Computed values

rutile niobium(IV) oxide was studied in SevenNet-0 (machine-learned potential), where its elastic stiffness coefficient c44 equals 59.55 GPa. trigonal Ba2CaTi3O9 in P-3m1, no. 164 was studied in rigid-ion Morse (force field), where its elastic stiffness coefficient c44 equals 74.96 GPa, its Poisson's ratio (Hill) equals 0.272, its aggregate compressional wave velocity VP equals 7.278 km s⁻¹, its transverse sound velocity vt of the polycrystalline aggregate equals 4.074 km s⁻¹ and its Debye temperature from elastic constants equals 583.8 K. Within PET-MAD-S 1.6 (machine-learned potential), trigonal CaCd2PSb in P3m1, no. 156 is found to have an elastic stiffness coefficient c44 of 24.27 GPa. Within PET-OMat-S (machine-learned potential), CsCl-type NiMn is found to have an elastic stiffness coefficient c44 of 98.58 GPa and a Poisson's ratio (Hill) of 0.362. indium mononitride was studied in PBEsol (remark: doubtful), where its elastic stiffness coefficient c44 equals 47.04 GPa, its Poisson's ratio (Hill) equals 0.326, its empirical-model Hv equals 8.014 GPa, its aggregate compressional wave velocity VP equals 5.462 km s⁻¹, its transverse sound velocity vt of the polycrystalline aggregate equals 2.773 km s⁻¹ and its Debye temperature from elastic constants equals 371.1 K. Experiment gives it a Knoop hardness of 1140 kgf/mm² (wurtzite) and a Debye temperature of 660 K (calorimetric, fit over narrow temperature range, heat capacity Debye fit). Experiment gives InN (P63mc) a C44 of 55 GPa (film, grazing-incidence inelastic x-ray scattering). tetragonal Ti6InAlC2 in P4/mmm, no. 123 was studied in PET-OMAD-S (machine-learned potential), where its elastic stiffness coefficient c44 equals 71.99 GPa. Mg2WGeO6 in R3 was studied in PET-OMat-S (machine-learned potential), where its elastic stiffness coefficient c44 equals 62.25 GPa, its Poisson's ratio (Hill) equals 0.324, its aggregate compressional wave velocity VP equals 5.860 km s⁻¹, its transverse sound velocity vt of the polycrystalline aggregate equals 2.989 km s⁻¹ and its Debye temperature from elastic constants equals 440.3 K. MgCoO2 in P3m1 was studied in MACE-MPA-0 (machine-learned potential) (remark: not the ground state), where its elastic stiffness coefficient c44 equals 50.28 GPa, its Poisson's ratio (Hill) equals 0.336, its aggregate compressional wave velocity VP equals 7.134 km s⁻¹, its transverse sound velocity vt of the polycrystalline aggregate equals 3.543 km s⁻¹ and its Debye temperature from elastic constants equals 513.3 K. Ga3PAs2 in I-4m2 (on the lattice of In3PAs2) was studied in GFN1-xTB (tight binding), where its elastic stiffness coefficient c44 equals 26.21 GPa, its Poisson's ratio (Hill) equals 0.153, its aggregate compressional wave velocity VP equals 3.876 km s⁻¹, its transverse sound velocity vt of the polycrystalline aggregate equals 2.480 km s⁻¹ and its Debye temperature from elastic constants equals 268.7 K. Within MACE-MPA-0+D3(BJ) (machine-learned potential), NaAgCl2 in P4/mmm is found to have an elastic stiffness coefficient c44 of 9.51 GPa, a Poisson's ratio (Hill) of 0.346, an aggregate compressional wave velocity VP of 3.658 km s⁻¹, a transverse sound velocity vt of the polycrystalline aggregate of 1.777 km s⁻¹ and a Debye temperature from elastic constants of 214.2 K. Within MACE-MPA-0 (machine-learned potential), tetragonal SrMnSi2 in I4/mmm, no. 139 is found to have an elastic stiffness coefficient c44 of 32.64 GPa, a Poisson's ratio (Hill) of 0.296, an aggregate compressional wave velocity VP of 5.112 km s⁻¹, a transverse sound velocity vt of the polycrystalline aggregate of 2.750 km s⁻¹ and a Debye temperature from elastic constants of 332.6 K. Within MACE-MPA-0 (machine-learned potential), GeSn9 in R3m is found to have an elastic stiffness coefficient c44 of 9.68 GPa. cinnabar cadmium(II) telluride in P3_121, no. 152 (in the unit cell of HgTe) was studied in PET-MAD-S 1.6 (machine-learned potential) (remark: doubtful), where its elastic stiffness coefficient c44 equals 16.37 GPa, its Poisson's ratio (Hill) equals 0.306, its aggregate compressional wave velocity VP equals 2.997 km s⁻¹, its transverse sound velocity vt of the polycrystalline aggregate equals 1.585 km s⁻¹ and its Debye temperature from elastic constants equals 163.9 K. Measurements on unstrained CdTe (sphalerite, F-43m) find a Debye temperature of 158 K (best fit to thermal property data). Measurements on unstrained CdTe (zincblende, F-43m) find a Poisson's ratio of 0.41, a longitudinal speed of sound of 3.35 km/s and a transverse speed of sound of 1.7 km/s (300 K). hexagonal PdAg3 in P-6m2, no. 187 was studied in CHGNet 0.3.0 (machine-learned potential), where its elastic stiffness coefficient c44 equals 16.97 GPa, its Poisson's ratio (Hill) equals 0.411, its aggregate compressional wave velocity VP equals 3.454 km s⁻¹, its transverse sound velocity vt of the polycrystalline aggregate equals 1.343 km s⁻¹ and its Debye temperature from elastic constants equals 175.5 K. rhombohedral Hf2ZrN2 in R-3m, no. 166 was studied in PET-OMAD-S (machine-learned potential), where its elastic stiffness coefficient c44 equals 100.6 GPa, its Poisson's ratio (Hill) equals 0.268, its aggregate compressional wave velocity VP equals 5.405 km s⁻¹, its transverse sound velocity vt of the polycrystalline aggregate equals 3.043 km s⁻¹ and its Debye temperature from elastic constants equals 420.3 K. Al in Fm-3m was studied in SCAN, where its elastic stiffness coefficient c44 equals 22.28 GPa, its Poisson's ratio (Hill) equals 0.371, its aggregate compressional wave velocity VP equals 6.229 km s⁻¹, its transverse sound velocity vt of the polycrystalline aggregate equals 2.819 km s⁻¹ and its Debye temperature from elastic constants equals 374.9 K. As measured, Al (Fm-3m) has a C44 of 28 GPa (single crystal, 300 K), a Poisson's ratio of 0.34 (face-centered cubic), a longitudinal speed of sound of 6.42 km/s (polycrystal, 295 K), a transverse speed of sound of 3111 m/s (293 K) and a Debye temperature of 428 K (fcc). Within r2SCAN, cubic PdPt3 in Pm-3m, no. 221 is found to have an elastic stiffness coefficient c44 of 77.03 GPa, a Poisson's ratio (Hill) of 0.389, an aggregate compressional wave velocity VP of 4.185 km s⁻¹, a transverse sound velocity vt of the polycrystalline aggregate of 1.782 km s⁻¹ and a Debye temperature from elastic constants of 242.3 K. trigonal NiCuAl3 in P-3m1, no. 164 was studied in EAM (force field), where its elastic stiffness coefficient c44 equals 17.44 GPa, its Poisson's ratio (Hill) equals 0.443, its aggregate compressional wave velocity VP equals 4.878 km s⁻¹, its transverse sound velocity vt of the polycrystalline aggregate equals 1.560 km s⁻¹ and its Debye temperature from elastic constants equals 210.5 K. trigonal Cs4WSeO6 in P3, no. 143 was studied in PET-MAD-S 1.6 (machine-learned potential), where its elastic stiffness coefficient c44 equals 5.51 GPa, its Poisson's ratio (Hill) equals 0.359, its aggregate compressional wave velocity VP equals 2.656 km s⁻¹, its transverse sound velocity vt of the polycrystalline aggregate equals 1.245 km s⁻¹ and its Debye temperature from elastic constants equals 139.9 K. Within PBE, tetragonal SnPbSi6 in P-42m, no. 111 (in the unit cell of SnGeSi6) (remark: doubtful) is found to have an elastic stiffness coefficient c44 of 52.00 GPa, a Poisson's ratio (Hill) of 0.321, an aggregate compressional wave velocity VP of 5.627 km s⁻¹, a transverse sound velocity vt of the polycrystalline aggregate of 2.889 km s⁻¹ and a Debye temperature from elastic constants of 341.5 K. tetragonal Cu2HgSiTe4 in I-4, no. 82 was studied in PET-MAD-S 1.6 (machine-learned potential), where its elastic stiffness coefficient c44 equals 29.51 GPa. Within PBE, fcc titanium is found to have an elastic stiffness coefficient c44 of 57.91 GPa. trigonal Zr3Mo4CrN8 in P3m1, no. 156 was studied in PET-OMat-S (machine-learned potential), where its elastic stiffness coefficient c44 equals 177.0 GPa, its Poisson's ratio (Hill) equals 0.271, its aggregate compressional wave velocity VP equals 7.573 km s⁻¹, its transverse sound velocity vt of the polycrystalline aggregate equals 4.245 km s⁻¹ and its Debye temperature from elastic constants equals 636.6 K. Fe5Cu4Pt in P4/mmm was studied in PET-OMat-S (machine-learned potential), where its elastic stiffness coefficient c44 equals 103.2 GPa, its Poisson's ratio (Hill) equals 0.304, its aggregate compressional wave velocity VP equals 5.097 km s⁻¹, its transverse sound velocity vt of the polycrystalline aggregate equals 2.705 km s⁻¹ and its Debye temperature from elastic constants equals 389.6 K.